We ran r2SCAN+D3(BJ)-ATM on AgLi2F3 (silver lithium fluoride) in No. 71 (P = 4.5 GPa) and found that its mean atomic volume is 10 A^3/atom.

We ran PET-MAD-S 1.6+D3(BJ) (machine-learned potential) on Li2CuSb (lithium copper antimonide) in No. 216 and found that its mean atomic volume is 15 A^3/atom.

We ran DFT (PBE) on CuS2 in Pnnm (+1.5% uniaxial strain along [100]) and found that its mean atomic volume is 17 A^3/atom. When unstrained CuS2 (P21) is measured, the volume is 15.50 Å³/atom (293 K, diffraction).

We ran DFT (PBEsol) on CdNi2O4 (cadmium nickel oxide) in No. 227 (ε_biax = +1.5% in the (110) plane, all other strains zero) and found that its ⟨dNN⟩ is 1.992 Å, its shortest O–neighbor distance in the first coordination shell is 1.960 Å and its longest O–X distance (X = first-shell neighbor) is 2.166 Å.

When FeB-type CuLa is calculated with r2SCAN+rVV10 (remark: doubtful: it includes the strain energy of another functional's geometry), the ΔHf is -0.2 eV per atom.

We ran DFT (r2SCAN) on HfOS3Sn in No. 8 (under uniaxial strain of +3.6% in the [010] direction, other dimensions fixed) and found that its calculated lowest direct bandgap is 0.868 eV.

When orthorhombic LaO4Ta is calculated with DFT (PBEsol), the mean atomic volume is 14 A^3/atom. When LaO4Ta (Cmc21) is measured, the volume is 13.61 Å³/atom (diffraction).

When S5Te3Zr4 in No. 6 is calculated with DFT (LDA), the DOS within ~0.4 eV of EF is 0.207 states/eV per atom.

We ran DFT (PBE) on Sr2HfTiO6 (strontium hafnium titanium oxide) in No. 38 and found that its longest Sr–X distance (X = first-shell neighbor) is 3.205 Å.

When a two-dimensional structure of MgSn2O3 (magnesium tin oxide) (uniaxial strain εxx = +4%, x ∥ shortest lattice vector) is calculated with DFT (LDA), the effective mass of electrons is 0.87 m_0.

We ran DFT (PBEsol) on Co3Ge2SiTi3 in No. 174 and found that its DOS within ~0.2 eV of EF is 0.765 states/eV per atom.

When intermetallic CoAgAl2 in No. 123 is calculated with DFT (LDA), the ΔHf is -0.4 eV per atom.

When ScCu2InO4 (scandium copper indium oxide) in No. 164 is calculated with WC, the ΔHf is -1.9 eV per atom.

When ZrNbSi2 in Pmmm is calculated with PET-OMAD-S (machine-learned potential), the mean atomic volume is 16 A^3/atom.

We ran PBE+D3(BJ) on MoSe3TeW in No. 156 ([1-100] axis strained uniaxially by -3%) and found that its average transverse strain is 0.548 %.

We ran hybrid DFT (HSE06) on B2S2Te in No. 109 ([110] axis strained uniaxially by -2.4%) and found that its calculated band-gap energy is 2.6 eV.